- B3PAs2 [Imm2]: PBEsol volume per atom 12.9 Å³ per atom
- Ba4Te3Se [Pm-3m]: MACE-MPA-0 (machine-learned potential) volume per atom 42.7 Å³ per atom
- Ti3HfSi3Ge [Pm]: PBE volume per atom 15.8 Å³ per atom
- zirconium silicate [P21212]: PBEsol volume per atom 10.0 Å³ per atom; vs measured: ZrSiO4 (I41/amd): volume 10.88 Å³/atom (diffraction)
- Ag2Li [P6/mmm]: r2SCAN volume per atom 17.6 Å³ per atom
- boron antimonide [I4/mmm]: LDA volume per atom 15.2 Å³ per atom
- Sn2Li2C3 [R3m], -0.8% (0001) biaxial strain: PBE volume per atom 14.4 Å³ per atom
- Hf2SSe3 [P3m1]: PET-OMat-S+D3(BJ) (machine-learned potential) volume per atom 23.6 Å³ per atom
- orthorhombic perovskite rubidium niobate, +1% (001) biaxial strain: PET-MAD-S 1.6 (machine-learned potential) volume per atom 14.1 Å³ per atom; vs measured: unstrained RbNbO3 (Amm2): volume 13.63 Å³/atom (300 K, diffraction)
- In2PAs [P-4m2], +2% uniaxial strain along [100]: GFN1-xTB (tight binding) volume per atom 27.4 Å³ per atom
- Sn2Ge5Si5 [P3m1], +3% strain applied along the [11-20] axis: LDA volume per atom 22.9 Å³ per atom
- α-nickel(II) sulfide [P63/mmc]: PBEsol volume per atom 12.8 Å³ per atom; vs measured: volume 13.60 Å³/atom (diffraction)